Computed values

According to GGA-PBE, sodium vanadium oxide (NaVO2) (space group C2/m) has a calculated energy gap of 0.00 eV.
According to AM05, orthorhombic ZnGeN2 has a calculated energy gap of 1.94 eV. Experiment gives ZnGeN2 (Pna21) a band gap of 3.2 eV (powder, diffuse reflectance at room temperature).
According to r²SCAN, L10 AuAg has a calculated energy gap of 0.00 eV.
According to HSE06@PBE, HfWO5 (space group Pmn21) (-1.5% uniaxial strain along [100]) has a calculated energy gap of 2.52 eV.
At the r²SCAN level, SnGe3 (space group P3m1) (+0.5% biaxial strain in the (11-20) plane) shows a calculated energy gap of 0.00 eV.
According to HSE06@PBE, trigonal Se has a calculated energy gap of 1.00 eV. In the lab, it shows a band gap of 1.8 eV (grey (trigonal)).
At the GGA-PBE level, CuPt-ordered GaInP2 ((0001) in-plane biaxial strain of +1%) shows a calculated energy gap of 0.48 eV. When unstrained Ga0.5In0.5P (CuPt-ordered, R3m) is measured, the band gap is 1.85 eV (298 K, ordered alloy, smallest gap observed).
According to GGA-PBE, ZrY2SiO7 (space group Cm) has a calculated energy gap of 4.71 eV.
According to LDA, a 2D form of BiSb3S6 has a calculated energy gap of 0.61 eV.
According to HSE06@PBE, ZrO2 (space group Pca21) (-1.2% uniaxial strain along [100]) has a calculated energy gap of 5.83 eV. In experiments on unstrained ZrO2 (P21/c), the band gap is 5.5 eV.
According to GGA-PBEsol, the Ni-Au-In compound Ni3AuIn2 (space group I4mm) has a calculated energy gap of 0.00 eV.
At the HSE06@PBE level, cesium tin sulfide (Cs4SnS4) (space group P-43m) (uniaxially strained by +1.5% along [110]) shows a calculated energy gap of 3.18 eV.
At the r²SCAN level, Ru5Ni3Ag2 (space group Cmmm) shows a calculated energy gap of 0.00 eV.
According to GGA-PBE, the Ti-Nb compound TiNb7 (space group P2/m) (in the unit cell of TiMo7) has a calculated energy gap of 0.00 eV. When unstrained Nb0.875Ti0.125 (alloy, Im-3m) is measured, the band gap is 0 eV (a metal, no gap).
At the SCAN level, In5ScN6 (space group P31m) (on the lattice of In5AlN6) shows a calculated energy gap of 1.10 eV.
At the HSE06+D3(BJ) level, ZrTiO4 (space group Pmn21) (+6.75% shear strain between [100] and [010]) shows a calculated energy gap of 4.97 eV. In the lab, unstrained ZrTiO4 (alloy, Pbcn) shows a band gap of 3.65 eV (diffuse reflectance at room temperature).
At the GGA-PBE level, barium lanthanum titanium oxide (BaLaTi2O6) (space group Fm-3m) shows a calculated energy gap of 0.00 eV.
According to GGA-PBEsol, chalcopyrite CuInSe2 (space group I-42d) (-3% uniaxial strain along [001]) has a calculated energy gap of 0.00 eV. In experiments on unstrained CuInSe2 (I-42d), the band gap is 1.0 eV.
According to r²SCAN, InBN2 (space group Pmm2) has a calculated energy gap of 0.17 eV.
According to B3LYP, marcasite-type RuSb2 (space group Pnnm) (+2% biaxial strain in the (001) plane, other dimensions held) has a calculated energy gap of 1.09 eV. As measured, unstrained RuSb2 (Pnnm) has a band gap of 0.3 eV (powder, 300 K, thermal activation of conductivity).
According to r²SCAN, the Ni-Cu-Mg compound NiCuMg (space group P3m1) has a calculated energy gap of 0.00 eV.
According to SCAN, the Fe-Co-Ni compound Fe2CoNi (space group P-6m2) has a calculated energy gap of 0.00 eV.
At the PBE+D3(BJ) level, BeGeP2 (space group P3m1) (in the unit cell of BeGeAs2) shows a calculated energy gap of 0.00 eV.
At the HSE06@PBE level, Pb3S2Se (space group Cmmm) (remark: doubtful: the cells may differ in a second way, such as a distortion that only some of them made, so their differences needn't come from the stated change) shows a calculated energy gap of 0.72 eV.
At the GGA-PBEsol level, AlTaO4 (space group Pbcn) (+1.6% biaxial strain in the (010) plane, other dimensions held) shows a calculated energy gap of 3.27 eV.
At the GLLB-SC level, tetragonal TiCaO3 (space group I4/mcm) ((001) in-plane biaxial strain of -2.4%) shows a calculated energy gap of 4.51 eV. In experiments on unstrained TiCaO3 (perovskite, Pnma), the band gap is 3.5 eV (approximate).
According to HSE06@PBE, calcium zirconium molybdenum oxide (CaZrMoO6) (space group P312) has a calculated energy gap of 4.58 eV.
At the GGA-PBE level, In4SbAs3 (space group Cmmm) shows a calculated energy gap of 0.00 eV.
At the PW91 level, ZnB4Sn (space group Pmmm) (under an applied pressure of 4 GPa) shows a calculated energy gap of 0.00 eV.
At the LDA level, ZrHfLaKO6 (space group I-4) shows a calculated energy gap of 3.81 eV.
At the r²SCAN level, gold carbide (Au2C) (space group P4_2/mnm) shows a calculated energy gap of 0.00 eV.
At the GGA-PBE level, Li2TaNbS6 (space group R-3) (-1.5% uniaxial strain along [0001], other dimensions held) shows a calculated energy gap of 0.00 eV.